Simulation summary

orthorhombic Hf3ZrCN3 in Immm by r²SCAN => volume 11.9 Å³ per atom
HgTe in P42/mnm by r2SCAN+rVV10 => volume 37.0 Å³ per atom [experiment: HgTe (F-43m): volume = 34.01 Å³/atom (diffraction)]
tetragonal Zr2CuZn in P4/mmm by PBEsol => volume 17.3 Å³ per atom
cubic NbRuP in F-43m by LDA => volume 15.8 Å³ per atom
1T-palladium diselenide in P-3m1 by LDA => volume 19.2 Å³ per atom [experiment: PdSe2 (Pbca): volume = 21.20 Å³/atom (diffraction)]
rhombohedral MoNi2Si3 in R3m by PBEsol (remark: doubtful: it relaxed to a cell whose proportions differ from the given one's by over 8%) => volume 13.5 Å³ per atom
triclinic Sr2TlInBr5Cl in P1 by r²SCAN => volume 38.2 Å³ per atom
Heusler NbRu2Al by rev-vdW-DF2 => volume 14.6 Å³ per atom [experiment: volume = 14.43 Å³/atom (diffraction)]
cubic ScCu5 in F-43m by MACE-MPA-0 (machine-learned potential) => volume 13.7 Å³ per atom
rhombohedral HgAlAsSe in R3m by PBEsol => volume 25.4 Å³ per atom
Ga5P2As2Sb in R3m by HSE06 => volume 23.0 Å³ per atom
Li2ThBr6 in P-31m by optB88-vdW => volume 29.5 Å³ per atom
tetragonal Nb5TaSn2 in P-4m2 by r2SCAN+SOC => volume 18.6 Å³ per atom
In4NSb3 in Amm2 by HSE06 => volume 29.2 Å³ per atom
PdTe5 in P2/m by WC => volume 27.6 Å³ per atom
tetragonal BaCa4Cd in P4/mmm, ε_biax = +3% in the (001) plane by LDA => volume 37.0 Å³ per atom
Pd2CoAu in P4/mmm by HSE06 => volume 15.0 Å³ per atom
rhombohedral CdMg3S3Se in R3m by PBEsol => volume 23.9 Å³ per atom
NaRhS2 in P-3m1 by PET-OMat-S (machine-learned potential) => volume 18.2 Å³ per atom
cubic RbVF3 in Pm-3m by r2SCAN+D3(BJ) => volume 14.3 Å³ per atom [experiment: volume = 14.63 Å³/atom (diffraction)]
rhombohedral RbAu3Si in R3m, ε_biax = +1% in the (11-20) plane by LDA => volume 21.7 Å³ per atom
monoclinic Cu2NiSiO4 in P2/m by PBEsol => volume 9.9 Å³ per atom
orthorhombic TaAu in Cmme by SG4 => volume 17.2 Å³ per atom
orthorhombic MgCdAs4 in F222 by r2SCAN-L => volume 24.9 Å³ per atom